Relaxed structures from a DFT study of interstitial Ni in InSe (R3m)

They can include metastable forms and reference structures, such as a clean host or a free molecule. Learned potentials proposed many of the starting structures, and made any amorphous part.

A periodic cell (In24NiSe24, charge +2), relaxed in r2SCAN+rVV10 with forces of up to 0.12 eV/Å left:
49
Lattice="-8.0384 2.3205 -8.4174 -2.0096 -8.1217 -8.4174 -10.048 1.1602 8.4174" pbc="T T T"
In -10.055 -5.813 -14.071
Se -10.041 -3.49 -12.796
Se -10.035 -5.792 -9.73
Se -6.039 -5.826 -9.705
Se -12.063 -2.294 -9.739
Se -8.053 -2.328 -9.723
In -4.015 -4.751 -8.459
In -16.084 -4.616 -8.457
In -12.023 -4.598 -8.454
In -8.043 -4.641 -8.44
In -10.068 -1.153 -8.444
In -6.134 -1.106 -8.444
In -16.08 -4.63 -5.662
In -12.034 -4.609 -5.657
In -14.085 -1.173 -5.653
In -12.073 2.27 -5.653
In -4.026 -4.753 -5.646
In -8.052 -4.656 -5.643
In -10.069 -1.158 -5.646
In -6.131 -1.115 -5.639
Se -4.011 -2.322 -4.601
Se -14.058 -5.782 -4.4
Se -10.056 -5.813 -4.371
Se -6.04 -5.838 -4.387
Se -16.089 -2.329 -4.364
Se -12.07 -2.311 -4.361
Se -8.058 -2.339 -4.367
Se -14.075 1.134 -4.359
Se -10.046 1.154 -4.37
Se -6.019 1.165 -4.37
Se -12.051 -4.649 -1.318
Se -8.042 -4.635 -1.335
Se -10.028 -1.162 -1.308
Se -6.029 -1.178 -1.324
Se -2.008 -1.165 -1.312
Se -16.073 2.326 -1.31
Se -12.042 2.363 -1.296
Se -14.062 -1.151 -1.076
In -10.041 -3.488 -0.039
In -6.043 -3.488 -0.035
In -8.01 0.009 -0.042
In -4.03 -0.048 -0.029
In -11.951 0.073 -0.045
Ni -14.074 -1.166 1.367
In -10.042 -3.494 2.752
In -8.011 -0.005 2.759
In -11.953 0.057 2.761
Se -10.03 -1.174 4.027
In -10.055 1.152 8.387

A periodic cell (In24NiSe24, charge +2, atomic moments summing to 1.8 μB), relaxed in r2SCAN+rVV10 with forces of up to 0.14 eV/Å left:
49
Lattice="-8.0384 2.3205 -8.4174 -2.0096 -8.1217 -8.4174 -10.048 1.1602 8.4174" pbc="T T T"
In -10.013 -5.795 -14.076
Se -10.038 -3.462 -12.832
Se -10.057 -5.807 -9.773
Se -6.046 -5.844 -9.786
Se -8.075 -2.316 -9.781
Se -12.179 -2.248 -9.653
In -16.049 -4.666 -8.493
In -12.087 -4.689 -8.481
In -8.038 -4.645 -8.53
In -10.014 -1.148 -8.449
In -14.071 -1.142 -8.109
In -8.048 -4.652 -5.752
In -3.975 -4.664 -5.765
In -6.018 -1.12 -5.764
In -16.063 -4.62 -5.683
In -12.055 -4.637 -5.678
In -10.074 -1.156 -5.607
In -12.073 2.294 -5.6
In -14.059 -1.141 -5.352
Se -14.062 -5.791 -4.39
Se -10.027 -5.794 -4.434
Se -6.005 -5.669 -4.364
Se -7.923 -2.371 -4.387
Se -4.126 -2.393 -4.382
Se -5.992 1.143 -4.409
Se -10.017 1.174 -4.366
Se -16.124 -2.355 -4.31
Se -11.996 -2.375 -4.293
Se -14.086 1.247 -4.267
Ni -6.022 -3.517 -2.778
Se -14.089 -1.186 -1.366
Se -16.075 2.357 -1.351
Se -12.02 -4.664 -1.349
Se -7.88 -4.555 -1.283
Se -6.022 -1.295 -1.279
Se -2.002 -1.153 -1.268
Se -10.101 -1.142 -1.318
Se -12.06 2.26 -1.326
In -14.069 -3.517 -0.129
In -10.05 -3.456 -0.075
In -16.092 0.009 -0.129
In -8.082 -0.011 -0.075
In -12.023 -6.948 -0.021
In -12.136 -0.046 -0.013
In -4.003 0.017 -0.023
In -10.018 -3.494 2.733
In -8.024 0.001 2.731
In -12.053 0.003 2.806
Se -10.028 -1.174 4.008

A periodic cell (In24NiSe24, charge +4), relaxed in r2SCAN+rVV10 with forces of up to 0.11 eV/Å left:
49
Lattice="-8.0384 2.3205 -8.4174 -2.0096 -8.1217 -8.4174 -10.048 1.1602 8.4174" pbc="T T T"
In -10.054 -5.847 -14.049
Se -10.033 -3.515 -12.812
Se -10.056 -5.778 -9.73
Se -6.058 -5.849 -9.741
Se -12.061 -2.305 -9.743
Se -8.051 -2.335 -9.705
In -4.059 -4.769 -8.488
In -8.041 -4.662 -8.456
In -10.076 -1.161 -8.46
In -6.138 -1.084 -8.474
In -16.076 -4.602 -8.447
In -12.034 -4.59 -8.445
In -8.028 -4.69 -5.66
In -16.058 -4.629 -5.655
In -14.058 -1.166 -5.651
In -12.047 2.251 -5.654
In -4.045 -4.785 -5.621
In -12.021 -4.615 -5.642
In -10.065 -1.192 -5.637
In -6.126 -1.108 -5.605
Se -4 -2.341 -4.636
Se -6.042 -5.873 -4.373
Se -14.043 -5.77 -4.369
Se -10.033 -5.804 -4.368
Se -8.043 -2.375 -4.39
Se -16.09 -2.32 -4.394
Se -12.059 -2.326 -4.353
Se -14.072 1.144 -4.377
Se -10.029 1.115 -4.365
Se -5.998 1.174 -4.358
Se -12.056 -4.644 -1.303
Se -8.064 -4.616 -1.302
Se -6.049 -1.156 -1.309
Se -1.996 -1.176 -1.316
Se -10.044 -1.128 -1.279
Se -16.067 2.357 -1.308
Se -12.046 2.399 -1.317
Se -14.073 -1.155 -1.046
In -11.983 0.122 -0.076
In -10.062 -3.461 -0.045
In -6.032 -3.475 -0.048
In -4.021 -0.052 -0.038
In -8.017 0.037 -0.043
Ni -14.088 -1.181 1.364
In -10.049 -3.487 2.762
In -8.002 0.015 2.771
In -11.961 0.086 2.788
Se -10.027 -1.163 4.006
In -10.066 1.148 8.37

A periodic cell (In24NiSe24), relaxed in r2SCAN+rVV10 with forces of up to 0.13 eV/Å left:
49
Lattice="-8.0384 2.3205 -8.4174 -2.0096 -8.1217 -8.4174 -10.048 1.1602 8.4174" pbc="T T T"
In -10.009 -5.783 -14.082
Se -10.023 -3.484 -12.76
Se -6.059 -5.807 -9.754
Se -8.067 -2.341 -9.774
Se -10.063 -5.809 -9.7
Se -12.061 -2.307 -9.736
In -12.083 -4.627 -8.455
In -8.042 -4.632 -8.452
In -4.022 -4.809 -8.42
In -16.08 -4.664 -8.443
In -10.044 -1.18 -8.44
In -6.192 -1.086 -8.408
In -4.018 -4.795 -5.686
In -16.071 -4.662 -5.656
In -12.07 -4.624 -5.663
In -8.029 -4.629 -5.666
In -14.066 -1.158 -5.673
In -6.147 -1.1 -5.676
In -10.038 -1.174 -5.648
Se -4.001 -2.326 -4.623
Se -10.048 -5.807 -4.418
Se -6.052 -5.802 -4.352
Se -16.077 -2.323 -4.406
Se -12.066 -2.311 -4.374
Se -14.059 1.148 -4.376
Se -10.026 1.171 -4.414
Se -14.058 -5.773 -4.34
Se -8.047 -2.34 -4.336
Se -6.015 1.169 -4.347
Se -12.039 -4.647 -1.352
Se -8.053 -4.652 -1.282
Se -10.049 -1.179 -1.344
Se -6.023 -1.169 -1.324
Se -2.01 -1.166 -1.277
Se -16.063 2.326 -1.347
Se -12.067 2.335 -1.338
Se -14.08 -1.162 -1.01
In -12.029 -6.957 -0.043
In -10.07 -3.477 -0.029
In -6.032 -3.481 -0.039
In -8.045 -0.03 -0.044
In -4.032 0.006 -0.028
In -11.93 0.077 0.011
Ni -14.063 -1.163 1.401
In -8.033 -0.024 2.75
In -11.917 0.081 2.744
In -10.061 -3.468 2.759
In -4.026 0.01 2.763
Se -10.016 -1.172 4.077

A periodic cell (In24NiSe24, charge +1, atomic moments summing to 0.8 μB), relaxed in r2SCAN+rVV10 with forces of up to 0.12 eV/Å left:
49
Lattice="-8.0384 2.3205 -8.4174 -2.0096 -8.1217 -8.4174 -10.048 1.1602 8.4174" pbc="T T T"
In -10.048 -5.807 -14.077
Se -10.033 -3.49 -12.789
Se -10.045 -5.799 -9.72
Se -6.042 -5.822 -9.722
Se -12.064 -2.3 -9.742
Se -8.058 -2.331 -9.727
In -4.021 -4.765 -8.451
In -12.04 -4.607 -8.454
In -16.081 -4.635 -8.446
In -8.042 -4.647 -8.441
In -10.068 -1.16 -8.442
In -6.14 -1.104 -8.444
In -4.024 -4.766 -5.65
In -16.076 -4.636 -5.661
In -12.042 -4.611 -5.661
In -8.043 -4.646 -5.655
In -14.075 -1.167 -5.664
In -10.07 -1.16 -5.65
In -6.136 -1.11 -5.645
Se -4.01 -2.322 -4.583
Se -14.054 -5.781 -4.384
Se -10.048 -5.808 -4.388
Se -6.043 -5.83 -4.378
Se -16.076 -2.324 -4.375
Se -12.07 -2.31 -4.363
Se -8.057 -2.333 -4.365
Se -14.068 1.136 -4.36
Se -10.038 1.158 -4.378
Se -6.02 1.169 -4.368
Se -12.049 -4.647 -1.321
Se -8.05 -4.644 -1.309
Se -10.03 -1.161 -1.315
Se -6.023 -1.175 -1.324
Se -2.017 -1.165 -1.305
Se -16.076 2.329 -1.316
Se -12.048 2.35 -1.308
Se -14.065 -1.159 -1.096
In -10.05 -3.479 -0.03
In -6.039 -3.486 -0.034
In -8.013 -0.001 -0.037
In -4.033 -0.029 -0.024
In -11.949 0.07 -0.037
Ni -14.071 -1.168 1.368
In -10.043 -3.486 2.756
In -8.012 -0.008 2.757
In -4.031 -0.039 2.766
In -11.945 0.062 2.759
Se -10.025 -1.169 4.039
In -10.054 1.156 8.383

A periodic cell (In24NiSe24, charge +3, atomic moments summing to 0.8 μB), relaxed in r2SCAN+rVV10 with forces of up to 0.23 eV/Å left:
49
Lattice="-8.0384 2.3205 -8.4174 -2.0096 -8.1217 -8.4174 -10.048 1.1602 8.4174" pbc="T T T"
In -10.058 -5.82 -14.06
Se -10.04 -3.498 -12.798
Se -10.039 -5.788 -9.73
Se -6.046 -5.833 -9.721
Se -12.059 -2.304 -9.736
Se -8.051 -2.329 -9.716
In -4.031 -4.757 -8.469
In -16.074 -4.623 -8.459
In -12.028 -4.604 -8.455
In -10.069 -1.155 -8.455
In -6.131 -1.097 -8.457
In -8.038 -4.647 -8.448
In -16.074 -4.638 -5.662
In -12.031 -4.616 -5.653
In -4.036 -4.761 -5.634
In -8.045 -4.664 -5.649
In -14.077 -1.172 -5.648
In -10.069 -1.166 -5.643
In -6.128 -1.111 -5.624
In -12.067 2.273 -5.65
Se -4.01 -2.326 -4.602
Se -14.053 -5.777 -4.384
Se -10.049 -5.807 -4.37
Se -6.047 -5.844 -4.377
Se -16.092 -2.333 -4.381
Se -12.064 -2.321 -4.365
Se -8.056 -2.348 -4.378
Se -14.078 1.14 -4.37
Se -10.044 1.144 -4.371
Se -6.018 1.172 -4.366
Se -12.05 -4.646 -1.314
Se -8.048 -4.634 -1.315
Se -10.032 -1.152 -1.299
Se -6.034 -1.17 -1.314
Se -2.002 -1.165 -1.31
Se -16.071 2.339 -1.313
Se -12.038 2.365 -1.311
Se -14.067 -1.155 -1.074
In -11.963 0.085 -0.056
In -10.048 -3.479 -0.043
In -6.036 -3.486 -0.04
In -8.013 0.018 -0.045
In -4.025 -0.043 -0.032
Ni -14.07 -1.169 1.369
In -10.046 -3.491 2.758
In -8.011 0.007 2.764
In -11.958 0.067 2.777
Se -10.028 -1.171 4.021
In -10.055 1.154 8.377

A periodic cell (In24NiSe24, charge -2), relaxed in r2SCAN+rVV10:
49
Lattice="-8.0384 2.3205 -8.4174 -2.0096 -8.1217 -8.4174 -10.048 1.1602 8.4174" pbc="T T T"
In -10.065 -5.813 -14.079
Se -10.195 -3.427 -12.955
Se -6.067 -6.01 -10.155
Se -8.214 -2.202 -10.125
Se -9.904 -5.724 -9.649
Se -12.058 -2.307 -9.625
In -4.358 -4.475 -8.696
In -7.712 -4.439 -8.675
In -6.026 -1.531 -8.678
In -12 -4.666 -8.452
In -16.054 -4.7 -8.411
In -20.068 -4.632 -8.409
In -14.11 -1.19 -8.403
In -9.939 -1.217 -8.439
Ni -6.01 -3.489 -7.079
In -11.979 -4.659 -5.692
In -16.057 -4.701 -5.633
In -14.095 -1.176 -5.629
In -9.94 -1.233 -5.634
In -7.698 -4.453 -5.475
In -4.344 -4.432 -5.456
In -6.049 -1.538 -5.482
Se -9.887 -5.73 -4.502
Se -6.045 1.009 -4.535
Se -10.086 1.142 -4.465
Se -13.98 -5.803 -4.418
Se -16.138 -2.345 -4.403
Se -12.046 -2.337 -4.443
Se -14.057 1.174 -4.439
Se -6.022 -5.987 -3.983
Se -8.202 -2.246 -3.976
Se -3.891 -2.19 -3.959
Se -13.894 -1.066 -1.719
Se -8.093 -4.684 -1.243
Se -12.166 -4.588 -1.175
Se -6.017 -1.193 -1.242
Se -1.99 -1.161 -1.176
Se -10.066 -1.111 -1.229
Se -16.063 2.203 -1.167
Se -12.018 2.28 -1.246
In -4.024 0.116 -0.058
In -10.094 -3.454 -0.01
In -12.181 -0.067 -0.011
In -8.012 0.048 -0.043
In -8.002 0.053 2.717
In -10.109 -3.448 2.765
In -12.181 -0.052 2.803
In -4.027 0.135 2.756
Se -10.024 -1.094 3.967

A periodic cell (In24NiSe24, charge -2, atomic moments summing to 1.2 μB), relaxed in r2SCAN+rVV10:
49
Lattice="-8.0384 2.3205 -8.4174 -2.0096 -8.1217 -8.4174 -10.048 1.1602 8.4174" pbc="T T T"
In -10.044 -5.8 -16.798
In -10.04 -5.817 -14.034
Se -10.097 -3.483 -12.835
Se -6.08 -5.934 -9.989
Se -8.154 -2.247 -9.971
Se -10.008 -5.783 -9.766
Se -12.072 -2.311 -9.657
In -4.272 -4.494 -8.59
In -6.02 -1.416 -8.569
In -12.015 -4.679 -8.484
In -7.87 -4.52 -8.531
In -16.091 -4.678 -8.41
In -9.991 -1.196 -8.441
Ni -6.006 -3.469 -7.069
In -11.983 -4.661 -5.711
In -9.978 -1.201 -5.65
In -16.062 -4.682 -5.63
In -7.783 -4.483 -5.564
In -4.171 -4.494 -5.591
In -6.031 -1.42 -5.562
In -14.083 -1.172 -5.645
Se -9.931 -5.751 -4.467
Se -13.987 -5.794 -4.414
Se -16.095 -2.336 -4.387
Se -12.048 -2.342 -4.446
Se -10.075 1.137 -4.417
Se -6.019 1.068 -4.446
Se -14.058 1.173 -4.437
Se -5.986 -5.913 -4.144
Se -8.157 -2.25 -4.1
Se -3.902 -2.247 -4.116
Se -13.948 -1.081 -1.611
Se -8.095 -4.669 -1.256
Se -10.07 -1.158 -1.256
Se -6.026 -1.187 -1.255
Se -12.065 2.307 -1.268
Se -12.148 -4.628 -1.203
Se -2.003 -1.154 -1.213
Se -16.093 2.263 -1.206
In -8.04 0.047 -0.069
In -10.108 -3.481 0.006
In -6.075 -3.505 -0.001
In -12.14 -0.041 -0.029
In -4.032 0.075 -0.037
In -8.004 0.051 2.703
In -10.089 -3.481 2.787
In -12.114 -0.025 2.772
In -4.006 0.085 2.759
Se -10.009 -1.114 3.977

A periodic cell (In24NiSe24, charge -1, atomic moments summing to 0.6 μB), relaxed in r2SCAN+rVV10:
49
Lattice="-8.0384 2.3205 -8.4174 -2.0096 -8.1217 -8.4174 -10.048 1.1602 8.4174" pbc="T T T"
In -10.068 -5.821 -14.078
Se -10.152 -3.436 -12.942
Se -6.064 -5.951 -10.033
Se -8.169 -2.241 -10.011
Se -12.066 -2.317 -9.661
Se -9.934 -5.741 -9.634
In -7.794 -4.489 -8.598
In -4.277 -4.516 -8.621
In -6.029 -1.433 -8.607
In -16.055 -4.675 -8.42
In -12.026 -4.655 -8.443
In -14.105 -1.189 -8.419
In -9.994 -1.195 -8.444
In -8.039 2.313 -8.413
Ni -6.014 -3.484 -7.068
In -12.005 -4.648 -5.678
In -16.05 -4.681 -5.644
In -14.087 -1.177 -5.64
In -9.991 -1.2 -5.644
In -7.781 -4.488 -5.522
In -4.26 -4.487 -5.521
In -6.043 -1.445 -5.53
Se -9.916 -5.747 -4.494
Se -6.032 1.042 -4.508
Se -14 -5.802 -4.398
Se -16.117 -2.342 -4.391
Se -12.052 -2.332 -4.416
Se -10.076 1.148 -4.424
Se -14.055 1.162 -4.416
Se -6.018 -5.934 -4.094
Se -8.162 -2.253 -4.084
Se -3.907 -2.239 -4.084
Se -13.945 -1.093 -1.607
Se -8.084 -4.673 -1.272
Se -6.025 -1.19 -1.264
Se -10.056 -1.125 -1.268
Se -12.03 2.3 -1.274
Se -12.145 -4.599 -1.177
Se -2.009 -1.164 -1.233
Se -16.07 2.229 -1.183
In -10.071 -3.452 -0.015
In -12.13 -0.038 -0.025
In -8.02 0.021 -0.037
In -4.03 0.066 -0.046
In -8.005 0.025 2.726
In -10.072 -3.449 2.758
In -12.125 -0.025 2.779
In -4.025 0.08 2.758
Se -10.024 -1.109 3.99

A periodic cell (In24NiSe24), relaxed in r2SCAN+rVV10 with forces of up to 0.10 eV/Å left:
49
Lattice="-8.0384 2.3205 -8.4174 -2.0096 -8.1217 -8.4174 -10.048 1.1602 8.4174" pbc="T T T"
In -10.049 -5.815 -14.087
Se -10.055 -3.504 -12.8
Se -8.048 -2.345 -9.961
Se -10.057 -5.84 -9.711
Se -6.042 -5.83 -9.705
Se -12.081 -2.342 -9.7
In -8.048 -4.614 -8.55
In -10.019 -1.212 -8.547
In -16.049 -4.689 -8.423
In -12.066 -4.672 -8.432
Ni -8.052 -2.324 -7.377
In -12.06 -4.673 -5.65
In -4.025 -4.67 -5.67
In -14.055 -1.178 -5.664
In -16.07 -4.712 -5.645
In -8.049 -4.356 -5.624
In -9.789 -1.322 -5.615
In -6.301 -1.329 -5.597
Se -9.985 -5.791 -4.459
Se -6.082 -5.782 -4.462
Se -11.993 -2.318 -4.47
Se -4.09 -2.329 -4.458
Se -10.041 1.086 -4.464
Se -16.07 -2.363 -4.408
Se -14.081 1.124 -4.364
Se -6.049 1.078 -4.444
Se -14.053 -5.823 -4.342
Se -8.052 -2.349 -3.86
Se -12.064 -4.656 -1.337
Se -8.054 -4.694 -1.268
Se -14.068 -1.167 -1.276
Se -10.083 -1.172 -1.281
Se -6.017 -1.18 -1.311
Se -2.029 -1.176 -1.274
Se -16.072 2.316 -1.297
Se -12.046 2.311 -1.335
In -16.136 -0.03 -0.125
In -14.061 -3.507 -0.03
In -10.073 -3.508 -0.03
In -6.058 -3.489 -0.024
In -12.066 0.022 -0.013
In -8.04 -0.049 -0.033
In -4.048 -0.028 0.004
In -8.023 -0.017 2.747
In -10.055 -3.504 2.757
In -12.098 0.005 2.763
In -4.049 -0.025 2.776
Se -10.06 -1.161 4.001
In -10.051 1.16 8.387

A periodic cell (In64NiSe64, charge +1, atomic moments summing to 0.8 μB), relaxed in r2SCAN+rVV10:
129
Lattice="-16.0767 0 0 -8.0384 -13.9229 0 -8.0384 -4.641 16.8348" pbc="T T T"
In -24.117 -13.924 2.761
In -20.095 -13.92 2.763
In -16.072 -13.923 2.761
In -12.057 -13.923 2.765
In -22.103 -10.442 2.762
In -18.087 -10.442 2.763
In -14.064 -10.439 2.765
In -10.049 -10.439 2.765
In -20.095 -6.957 2.761
In -16.072 -6.959 2.765
In -12.056 -6.961 2.756
In -8.041 -6.96 2.765
In -18.087 -3.478 2.766
In -14.065 -3.483 2.765
In -10.048 -3.483 2.765
In -6.026 -3.478 2.766
Se -20.094 -11.602 4.035
Se -16.074 -11.602 4.03
Se -12.056 -11.603 4.034
Se -8.037 -11.603 4.03
Se -18.083 -8.12 4.03
Se -14.059 -8.118 4.042
Se -10.053 -8.118 4.042
Se -6.028 -8.121 4.03
Se -16.075 -4.641 4.035
Se -12.056 -4.649 4.043
Se -8.036 -4.64 4.034
Se -4.017 -4.64 4.035
Se -14.067 -1.162 4.031
Se -10.045 -1.16 4.03
Se -6.027 -1.16 4.036
Se -2.008 -1.16 4.036
Se -24.115 -13.923 7.116
Se -20.098 -13.921 7.125
Se -16.078 -13.919 7.116
Se -12.059 -13.922 7.122
Se -22.106 -10.442 7.125
Se -18.088 -10.443 7.125
Se -14.079 -10.446 7.117
Se -10.037 -10.449 7.117
Se -20.096 -6.964 7.116
Se -16.088 -6.969 7.118
Se -8.027 -6.969 7.115
Se -18.087 -3.482 7.123
Se -14.069 -3.468 7.119
Se -10.051 -3.464 7.116
Se -6.03 -3.481 7.122
Se -12.059 -6.959 7.313
In -24.127 -16.232 8.395
In -20.098 -16.231 8.398
In -16.066 -16.228 8.393
In -26.12 -12.778 8.393
In -22.109 -12.762 8.395
In -18.086 -12.763 8.395
In -14.072 -12.775 8.394
In -12.057 -9.4 8.385
In -24.107 -9.286 8.397
In -20.096 -9.279 8.395
In -16.087 -9.287 8.399
In -22.09 -5.798 8.392
In -18.102 -5.798 8.394
In -14.173 -5.74 8.391
In -9.943 -5.738 8.383
In -4.019 -2.319 8.394
Ni -12.062 -6.967 9.788
In -28.132 -16.241 11.184
In -24.126 -16.23 11.183
In -20.094 -16.232 11.179
In -16.065 -16.229 11.182
In -26.119 -12.777 11.182
In -22.106 -12.762 11.18
In -18.084 -12.763 11.18
In -14.07 -12.776 11.182
In -12.055 -9.401 11.191
In -24.105 -9.285 11.177
In -20.096 -9.278 11.181
In -16.086 -9.287 11.18
In -22.087 -5.796 11.182
In -18.101 -5.796 11.184
In -14.168 -5.741 11.195
In -9.942 -5.739 11.186
Se -12.053 -6.962 12.265
Se -24.112 -13.921 12.46
Se -20.095 -13.922 12.451
Se -16.076 -13.92 12.46
Se -12.056 -13.921 12.456
Se -22.104 -10.442 12.45
Se -18.088 -10.444 12.451
Se -14.075 -10.447 12.46
Se -10.033 -10.45 12.459
Se -20.094 -6.963 12.461
Se -16.086 -6.968 12.461
Se -8.025 -6.967 12.458
Se -18.084 -3.481 12.457
Se -14.065 -3.465 12.46
Se -10.046 -3.467 12.459
Se -6.028 -3.48 12.454
Se -28.135 -16.244 15.54
Se -24.116 -16.244 15.543
Se -20.097 -16.243 15.544
Se -16.079 -16.244 15.543
Se -26.125 -12.762 15.542
Se -22.107 -12.764 15.539
Se -18.088 -12.764 15.539
Se -14.069 -12.763 15.543
Se -24.116 -9.283 15.543
Se -20.098 -9.283 15.54
Se -16.079 -9.284 15.544
Se -12.059 -9.272 15.532
Se -22.108 -5.803 15.543
Se -18.087 -5.803 15.543
Se -14.06 -5.807 15.533
Se -10.058 -5.807 15.533
In -26.127 -15.083 16.811
In -22.108 -15.08 16.812
In -18.085 -15.081 16.812
In -14.067 -15.084 16.811
In -24.114 -11.605 16.811
In -20.096 -11.604 16.805
In -16.08 -11.606 16.812
In -12.058 -11.598 16.806
In -22.104 -8.122 16.811
In -18.09 -8.122 16.812
In -14.069 -8.122 16.813
In -10.048 -8.122 16.813
In -20.097 -4.639 16.811
In -16.073 -4.643 16.807
In -12.058 -4.639 16.813
In -8.044 -4.643 16.807

A periodic cell (In64NiSe64, charge +2), relaxed in r2SCAN+rVV10:
129
Lattice="-16.0767 0 0 -8.0384 -13.9229 0 -8.0384 -4.641 16.8348" pbc="T T T"
In -24.117 -13.923 2.762
In -20.095 -13.92 2.763
In -16.074 -13.921 2.762
In -12.057 -13.922 2.767
In -22.104 -10.442 2.764
In -18.086 -10.441 2.764
In -14.063 -10.439 2.768
In -10.049 -10.44 2.768
In -20.094 -6.957 2.762
In -16.071 -6.958 2.765
In -12.056 -6.963 2.76
In -8.04 -6.959 2.766
In -18.087 -3.477 2.766
In -14.066 -3.483 2.764
In -10.046 -3.482 2.765
In -6.027 -3.477 2.766
Se -20.095 -11.601 4.035
Se -16.073 -11.6 4.032
Se -12.057 -11.602 4.036
Se -8.04 -11.601 4.032
Se -18.081 -8.118 4.03
Se -14.06 -8.117 4.044
Se -10.051 -8.117 4.044
Se -6.03 -8.118 4.03
Se -16.076 -4.639 4.034
Se -12.056 -4.647 4.04
Se -8.037 -4.64 4.034
Se -4.019 -4.639 4.032
Se -14.066 -1.164 4.03
Se -10.047 -1.163 4.03
Se -6.029 -1.159 4.034
Se -2.009 -1.159 4.034
Se -24.109 -13.918 7.1
Se -20.095 -13.914 7.114
Se -16.08 -13.916 7.101
Se -12.057 -13.922 7.114
Se -14.081 -10.454 7.13
Se -10.031 -10.454 7.131
Se -22.099 -10.442 7.115
Se -18.088 -10.442 7.116
Se -20.095 -6.966 7.099
Se -16.098 -6.965 7.133
Se -8.014 -6.965 7.129
Se -18.09 -3.476 7.115
Se -14.072 -3.457 7.132
Se -10.041 -3.456 7.128
Se -6.026 -3.476 7.115
Se -12.056 -6.956 7.332
In -24.144 -16.215 8.393
In -20.094 -16.215 8.395
In -16.047 -16.214 8.392
In -26.115 -12.798 8.393
In -22.106 -12.761 8.391
In -18.083 -12.761 8.391
In -14.073 -12.797 8.394
In -12.056 -9.399 8.377
In -24.091 -9.291 8.397
In -20.093 -9.277 8.392
In -16.096 -9.292 8.399
In -22.066 -5.786 8.392
In -18.124 -5.786 8.393
In -14.172 -5.737 8.38
In -9.939 -5.736 8.375
In -4.019 -2.316 8.392
Ni -12.065 -6.965 9.785
In -28.133 -16.238 11.185
In -24.144 -16.215 11.181
In -20.093 -16.215 11.176
In -16.047 -16.215 11.181
In -26.115 -12.798 11.182
In -22.105 -12.761 11.18
In -18.082 -12.761 11.18
In -14.073 -12.797 11.183
In -12.055 -9.4 11.193
In -24.091 -9.29 11.178
In -20.093 -9.276 11.181
In -16.096 -9.291 11.179
In -22.067 -5.786 11.181
In -18.123 -5.785 11.182
In -14.17 -5.737 11.196
In -9.941 -5.737 11.189
Se -12.054 -6.958 12.24
Se -14.079 -10.453 12.444
Se -10.03 -10.454 12.443
Se -16.096 -6.964 12.444
Se -8.017 -6.963 12.442
Se -14.071 -3.456 12.443
Se -10.041 -3.458 12.442
Se -24.105 -13.916 12.475
Se -20.093 -13.914 12.458
Se -16.082 -13.917 12.474
Se -12.056 -13.922 12.463
Se -22.098 -10.442 12.459
Se -18.089 -10.443 12.459
Se -20.095 -6.967 12.476
Se -18.088 -3.477 12.462
Se -6.026 -3.477 12.46
Se -28.135 -16.244 15.54
Se -24.112 -16.244 15.542
Se -20.096 -16.244 15.543
Se -16.08 -16.245 15.542
Se -26.124 -12.76 15.543
Se -22.105 -12.763 15.543
Se -18.086 -12.764 15.543
Se -14.067 -12.76 15.544
Se -24.116 -9.281 15.542
Se -20.096 -9.284 15.544
Se -16.076 -9.282 15.543
Se -12.058 -9.271 15.537
Se -22.109 -5.804 15.542
Se -18.085 -5.804 15.542
Se -14.059 -5.806 15.535
Se -10.058 -5.806 15.534
In -26.126 -15.085 16.81
In -22.106 -15.082 16.812
In -18.085 -15.083 16.812
In -14.066 -15.085 16.81
In -24.113 -11.604 16.811
In -20.095 -11.605 16.806
In -16.077 -11.605 16.811
In -12.057 -11.599 16.807
In -22.104 -8.122 16.811
In -18.088 -8.122 16.811
In -14.069 -8.121 16.812
In -10.047 -8.121 16.812
In -20.096 -4.64 16.809
In -16.074 -4.641 16.806
In -12.058 -4.639 16.813
In -8.042 -4.643 16.806
